Calculated properties

Au, (110)-oriented slab, approx. thickness 13 Å, Ag instead of the outermost Au / GGA-PBEsol / calculated energy band gap: 0.00 eV
ordered InTe0.5Se0.5 in P63mc, No. 186, atomically thin sheet, 1L / DFT-LDA / calculated energy band gap: 1.02 eV
SnSi2Ge3 in I-4m2 / GLLB-SC / calculated energy band gap: 0.51 eV
ZrTiO4 in Pc / DFT-LDA / calculated energy band gap: 2.98 eV [experimental value: ZrTiO4 (alloy, Pbcn): band gap = 3.65 eV (diffuse reflectance at room temperature)]
WO3 in P4/nmm / r²SCAN0 / calculated energy band gap: 2.68 eV [experimental value: WO3 (phase not stated): band gap = 2.8 eV (orthorhombic)]
Na2ZnGeO4 in C2221, (110) surface, 10.9 Å film / HSE06@PBE / calculated energy band gap: 4.39 eV
(110) Mn3Al surface in Fm-3m, No. 225, 6.1 Å thick film / GGA-PBE (remark: not the ground state; doubtful) / calculated energy band gap: 0.00 eV
(001) Ti3CuAl2 surface in P2/m, No. 10, 13.6 Å thick film / GGA-PBEsol / calculated energy band gap: 0.00 eV
(001) B32 NaTl surface, 5.6 Å thick film / AM05 / calculated energy band gap: 0.00 eV
MgCdTe2 in I-42d / PBE0@PBE / calculated energy band gap: 3.01 eV
W4SnMo3S16 in P-6m2, No. 187 / HSE / calculated energy band gap: 0.00 eV
(001) FeSi-type AuBe surface, 11.6 Å thick film / PBEsol+D3(BJ) / calculated energy band gap: 0.00 eV [experimental value: bulk AuBe (P213): band gap = 0 eV (a metal, no gap)]
(001) rocksalt BaO surface in Fm-3m, No. 225, 8.4 Å thick film / GGA-PBE / calculated energy band gap: 1.96 eV [experimental value: bulk BaO (Fm-3m): band gap = 3.8 eV]
Nb2MoWS4Se4 in Pm, No. 6 / r²SCAN+D3(BJ) / calculated energy band gap: 0.00 eV
AgCuAl2 in Imm2, No. 44 / PW91 / calculated energy band gap: 0.00 eV
(010) Y3AlO6 surface in Cm, No. 8, 5.2 Å thick film / revPBE / calculated energy band gap: 3.04 eV
Zn6Al3GaO12 in Pm / GGA-PBE / calculated energy band gap: 1.44 eV
PtNiO4 in C2/m, sheet, 2 layers / vdW-DF-C09 / calculated energy band gap: 0.54 eV
alpha-Hg2MoO4 in C2/c, No. 15, atomically thin sheet, 1L / rev-vdW-DF2 / calculated energy band gap: 2.28 eV
BN in Fmm2, sheet, 4 layers / non-SCC DFTB+LJ (tight binding) / calculated energy band gap: 3.77 eV [experimental value: BN (hexagonal, trilayer, P63/mmc): band gap = 6.2 eV (few layers, doped, 3 layers, 4.7 K, scanning tunnelling spectroscopy)]
Ge3Si5 in Amm2 / GGA-PBE / calculated energy band gap: 0.47 eV
Pt3CoGe2Si2 in Pm, No. 6 / GGA-PBEsol / calculated energy band gap: 0.00 eV
WMoSe4 in Pmma, sheet, 3 layers / HSEsol / calculated energy band gap: 1.46 eV [experimental value: Mo0.5W0.5Se2 (monolayer, P63/mmc): optical gap = 1.57 eV (monolayer, 300 K, photoluminescence)]
(11-20) In3NP2 surface in P3m1, No. 156, 3.9 Å thick film / HSE / calculated energy band gap: 2.55 eV
(11-20) h-MgO surface in P63/mmc, No. 194, 8.7 Å thick film / GGA-PBE / calculated energy band gap: 3.07 eV [experimental value: bulk MgO (Fm-3m): band gap = 7.83 eV]
(11-20) NaAuSe surface in P63/mmc, No. 194, 8.8 Å thick film / HSE / calculated energy band gap: 2.97 eV
HfZrN2 in P4/mmm, (110) surface, 9.1 Å film / LDA (VWN) / calculated energy band gap: 0.00 eV
(100) NiCuAl surface in Imm2, No. 44, 6.9 Å thick film / GGA-PBE / calculated energy band gap: 0.00 eV
(0001) hexagonal diamond Si surface, 19.1-Å-thick slab passivated with hydrogen / HSE / calculated energy band gap: 1.23 eV [experimental value: bulk Si (4-layer polytype, P63/mmc): band gap = 1.2 eV (optical transmission)]
PtPdNi2SiGe3 in Pm, No. 6 / GGA-PBEsol / calculated energy band gap: 0.00 eV
FeBr3 in R-3, sheet, 2 layers / HSE / calculated energy band gap: 2.09 eV
PbSbAsO6 in P312, (11-20) surface, 7.8 Å film / r²SCAN / calculated energy band gap: 2.90 eV